## rock-salt KF
PET-OMAD-S (machine-learned potential) results
mean atomic volume: 18.7 Å3/atom
measured: volume = 19.11 Å³/atom (diffraction)

## C15 SrRh2
DFT (PBE) results
D(E) averaged from about 0.2 eV below to about 0.2 eV above E_F: 1.185 states/eV per atom

## hcp Ag [P63/mmc, hexagonal], initial structure: hcp
DFT (PBE) results
D(E) averaged from about 0.2 eV below to about 0.2 eV above E_F: 0.287 states/eV per atom

## In2AlSb3 [I-4m2, tetragonal], constrained to the Ga2AlSb3 lattice
DFT (PBEsol) results
directionally averaged hole effective mass (harmonic mean): 0.123 m₀